Calculated properties

Within PBEsol, BeO4Zn3 (space group I-42m) is found to have a ΔH_f of -1.79 eV per atom.
CGeSiSn (space group P3m1) (+2.4% biaxial strain in the (0001) plane) was studied in PBE, where its lattice parameter a equals 3.857 Å, its unit-cell edge length c equals 12.31 Å, its density ρ equals 4.843 g/cm^3, its mean nearest-neighbor separation equals 2.215 Å, its minimum distance from C to its nearest neighbors equals 1.900 Å and its longest C–neighbour distance in the first coordination sphere equals 2.326 Å.
Within rev-vdW-DF2, MoNbTe4 (space group P-6m2) is found to have a cell volume per atom of 25.9 Å³ per atom.
Within PBEsol, Mo2NbTa (space group P2/m) (+2.4% uniaxial strain along [100]) is found to have a cell volume per atom of 16.4 Å³ per atom.
Within PW91, HfPd5 (space group F-43m) (remark: doubtful: it includes the strain energy of another functional's geometry) is found to have a ΔH_f of -0.40 eV per atom.
Within MACE-MPA-0+D3(BJ) (machine-learned potential), O6PbSr2Ti (space group I4/m) (remark: without LO-TO splitting) is found to have a maximum zone-center phonon frequency (no LO-TO splitting) of 724 cm^-1.
Within PBEsol, HfN2Ti (space group P4/mmm) (-0.8% uniaxial strain along [110]) is found to have a softest optical mode frequency at q = 0 (negative if unstable) of 205.3 cm^-1.
Within PET-OMAD-S (machine-learned potential), hexagonal Cl3CsMg (space group P63/mmc) (-4.5% biaxial strain in the (0001) plane) is found to have a softest optical mode frequency at q = 0 (negative if unstable) of 35.01 cm^-1.
Within HSE06, BaHfO6SrTi (space group F-43m) is found to have a computed direct gap E_g,dir of 4.016 eV.
TaNbC2 (space group R-3m) (+3% uniaxial strain along [11-20]) was studied in PBEsol, where its mean lateral strain ε_lat equals -0.703 %.
Within r²SCAN, GaInSb2 (space group Cm) (P1 order) is found to have a cell volume per atom of 31.9 Å³ per atom.
Ca4Bi2O (space group I4/mmm) was studied in PBEsol, where its bulk modulus B equals 49 GPa.
Within PBE, AuSn2 (space group Pbca) (-1.5% biaxial strain in the (001) plane) is found to have a cell volume per atom of 25.2 Å³ per atom. In experiments on unstrained AuSn2 (Pbca), the volume is 23.88 Å³/atom (diffraction).
Within PET-OMat-S+D3(BJ) (machine-learned potential), CdMgTe2 (space group I-42d) is found to have a cell volume per atom of 33.8 Å³ per atom.
Within PET-MAD-S 1.6 (machine-learned potential), CsCl-type RuTi is found to have a Voigt–Reuss–Hill shear modulus of 102.9 GPa, a Hill Young's modulus E_H of 256.1 GPa, an elastic stiffness coefficient c11 of 390.6 GPa, an elastic stiffness coefficient c12 of 55.44 GPa, an elastic stiffness coefficient c44 of 73.41 GPa and a Poisson's ratio (Voigt–Reuss–Hill average) of 0.245.
CrSi2 (space group P6422) was studied in PBEsol, where its computed bandgap equals 0.32 eV. As measured, it has a band gap of 0.3 eV (approximate value).